Q: What does r2SCAN+U+rVV10 give for cubic Cs₂WBr₆ (Fm3̄m, #225)?
A: The energy above the convex hull is 0.0 meV per atom and the crystal density is 5.07 g/cm³.

Task: estimate the r2SCAN+rVV10 result for monoclinic PdMo₆Te₆ (C2, #5).
Answer: E_f -0.24 eV/atom

Task: estimate the r2SCAN result for monoclinic Sr₄Pd₂Al₃ (C2/m, #12).
Answer: spectral width of the hyperbolic regime 0.00 eV and average interband ε₂ between 800 and 2500 nm 33

Task: estimate the r2SCAN+rVV10 result for monoclinic Y₄Bi₂TeSe (P2/m, #10).
Answer: σ_abs/V for a small spherical nanoparticle in water at λ = 400–700 nm 12 μm²/μm³ and σ_abs/V for a small spherical nanoparticle in water at λ = 700–1350 nm 14 μm²/μm³

Q: What does r2SCAN+U give for monoclinic RbMnPO₄ (P2₁, #4)?
A: The maximum local spin magnetic moment μ_spin within a sphere is 4.10 μB, the average spin splitting in the highest 1 eV of occupied states is 0.012 eV, the average spin splitting within 1 eV above the conduction band minimum is 0.003 eV and the stabilization energy of the best altermagnetic state over the best competing magnetic state is 0.1 meV per magnetic atom.
As measured, it has an ordered moment of 4.21 μB (for Mn, 2 K, neutron powder diffraction).

Q: What does r2SCAN give for BaYPd2Al4 (Amm2)?
A: The density of states at the Fermi level is 0.56 per eV per atom.

Task: estimate the r2SCAN result for rhombohedral Ca₂Ni₆SiP (R3̄m, #166).
Answer: R(450 nm) 53 %, R(550 nm) 58 %, R(633 nm) 61 % and R(650 nm) 61 %

Q: What does r2SCAN+rVV10 shifted to the HSE06 gap give for CsCl3 (R-3m)?
A: The calculated offset of the absorption onset above the band gap is 0.16 eV, the photon energy at which the direct absorption coefficient reaches 10 μm⁻¹ is 4.06 eV, the α_dir(589 nm) is 0.00 per μm and the maximum theoretical PV efficiency for a 0.5-micrometer-thick absorber (direct absorption only) is 0.0 %.

Q: What does HSE06 give for orthorhombic (H₃O)NO₃·2H₂O (P2₁2₁2₁, #19)?
A: The calculated smallest direct band-gap energy E_g,dir is 5.78 eV and the calculated SOC-corrected band gap is 5.73 eV.

Q: What does r2SCAN give for tetragonal NbZnAl₂ (P4/mmm, #123)?
A: The V_zz(Nb) is -0.89 ×10²¹ V/m², the EFG asymmetry parameter η at the Nb site is 0.00, the absolute value of the nuclear quadrupole coupling constant of niobium is 6.85 MHz, the highest NQR transition frequency for Nb is 1.14 MHz, the V_zz(Zn) is 3.93 ×10²¹ V/m² and the EFG asymmetry parameter η at the Zn site is 0.00.

Task: estimate the r2SCAN result for SrCa12Ag6 (Im-3).
Answer: V_zz(Sr) 0.00 ×10²¹ V/m², V_zz(Ca) 1.15 ×10²¹ V/m², EFG asymmetry parameter η at the Ca site 0.86, absolute value of the nuclear quadrupole coupling constant of calcium 1.14 MHz, highest NQR transition frequency for Ca 0.224 MHz and V_zz(Ag) 7.75 ×10²¹ V/m²

Task: estimate the r2SCAN+rVV10 shifted to the HSE06 gap result for C9H7Cl2NO (P-1).
Answer: index of refraction at 589 nm along a principal axis tilted 32° from b 1.62, refractive index at 589 nm in a direction 21° from the a axis 2.16 and 589 nm refractive index for polarization 48° off the c-axis 2.23

Q: What does r2SCAN+rVV10 give for triclinic PS₅Cl (P1, #1)?
A: The m_e* at 7° from [011] is 0.82 mₑ, the m_e* at 16° from [101] is 1.7 mₑ and the m_e* at 14° from [110] is 2.0 mₑ.

Task: estimate the r2SCAN+rVV10 result for monoclinic LaAc₂ThP₄ (P2/m, #10).
Answer: lanthanum 5d occupation number per atom 1.9, lanthanum 4f occupation number per atom 0.2, band center ε_4f − E_F of occupied La states -2.02 eV, actinium 6d occupation number per atom 2.0, actinium 5f occupation number per atom 0.4 and band center ε_5f − E_F of occupied Ac states -3.40 eV

Q: What does r2SCAN+U give for trigonal MnRhTiO₆ (P3̄1c, #163)?
A: The saturation magnetization is 0.26 T and the spin polarization at the Fermi level is 100 %.

Q: What does r2SCAN give for tetragonal CrIr₄CuGa₂ (P4/mmm, #123)?
A: The product of resistivity and electron mean free path along the least favourable axis is 24.1 ×10⁻¹⁶ Ω m².

Q: What does r2SCAN+rVV10 give for the 121Sb Mössbauer parameters of monoclinic La₄Sb₂AsP (P2/m, #10)?
A: The site-averaged isomer shift δ_IS (rel. to InSb) is 0.99 mm/s.

Task: estimate the r2SCAN+rVV10 result for orthorhombic Y₃SbP (Pnma, #62).
Answer: yttrium 4d occupation number per atom 2.1, band center ε_4d − E_F of occupied Y states -2.18 eV, antimony 5s occupation number per atom 1.5, band center ε_5s − E_F of occupied Sb states -9.76 eV, antimony 5p occupation number per atom 3.8 and band center ε_5p − E_F of occupied Sb states -3.00 eV

Q: What does r2SCAN give for Y5CN4 (R-3m)?
A: The E_f is -1.57 eV/atom.

Task: estimate the r2SCAN result for rhombohedral RbKTi₄(PO₄)₆ (R3̄, #148).
Answer: P–O nearest-neighbor distance 1.53 Å, Ti–O nearest-neighbor distance 1.93 Å, K–O nearest-neighbor distance 2.75 Å and Rb–O nearest-neighbor distance 2.87 Å

Task: estimate the r2SCAN result for orthorhombic Y₂Pd₅Ga₅ (Pmmm, #47).
Answer: unscreened Drude plasma frequency ħω_p 4.88 eV, lowest of the three principal unscreened plasma energies 4.64 eV, lowest bulk plasmon energy 13.20 eV, localized surface plasmon resonance quality factor −ε_1/ε_2 at 633 nm 0.58, solar-weighted absorptance of an optically thick sample 35 % and luminous transmittance of a 10 nm thick film 42 %

Q: What does r2SCAN give for Ag2SnSb (C2/m)?
A: The σ_abs/V for a small spherical nanoparticle in water at λ = 400–700 nm is 12 μm²/μm³ and the σ_abs/V for a small spherical nanoparticle in water at λ = 700–1350 nm is 3.8 μm²/μm³.

Task: estimate the r2SCAN result for La4PdSn3 (Pmm2).
Answer: lanthanum 5d occupation number per atom 2.1, band center ε_5d − E_F of occupied La states -1.64 eV, lanthanum 4f occupation number per atom 0.1, band center ε_4f − E_F of occupied La states -1.36 eV, palladium 4d occupation number per atom 9.3 and band center ε_4d − E_F of occupied Pd states -2.98 eV

Task: estimate the r2SCAN result for tetragonal FeCo₃Ga₂ (P4/mmm, #123).
Answer: total magnetic moment per atom 0.86 μB per atom

Task: estimate the r2SCAN result for monoclinic Sc₂Zr (C2/c, #15).
Answer: E_f 0.01 eV/atom

Q: What does r2SCAN give for HfZr6Zn5 (Immm)?
A: The partial DOS of Hf 5d states at E_F per eV and Hf atom is 1.02, the partial DOS of Zr 4d states at E_F per eV and Zr atom is 1.00 and the partial DOS of Zn 3d states at E_F per eV and Zn atom is 0.014.

Task: estimate the r2SCAN result for hexagonal V₄SnC₂Sb (P6̄m2, #187).
Answer: R(450 nm) 44 %, R(550 nm) 49 %, R(633 nm) 53 % and R(650 nm) 53 %

Task: estimate the r2SCAN+rVV10 result for triclinic Cs₂Li₂SiSe₄ (P1̄, #2).
Answer: mean Bader charge on cesium atoms 0.80 e, mean Bader charge on lithium atoms 0.88 e, mean Bader charge on silicon atoms 2.22 e and mean Bader charge on selenium atoms -1.39 e

Task: estimate the HSE06 result for K3Ba2AmO6 (C2/m).
Answer: calculated bandgap 2.71 eV

Task: estimate the r2SCAN+rVV10 result for YInBi (I4/mmm).
Answer: V_zz(Y) -0.23 ×10²¹ V/m², EFG asymmetry parameter η at the Y site 0.00, V_zz(In) -21.0 ×10²¹ V/m², EFG asymmetry parameter η at the In site 0.44, absolute value of the nuclear quadrupole coupling constant of indium 393 MHz and highest NQR transition frequency for In 64.4 MHz

Task: estimate the r2SCAN+rVV10 result for C18H14N2O (C2/c).
Answer: average electron effective mass 14.00 mₑ

Q: What does r2SCAN give for ScFe3C (Pm-3m)?
A: The d(log moment)/d(log volume) is 2.29 and the bulk modulus under hydrostatic loading is 109 GPa.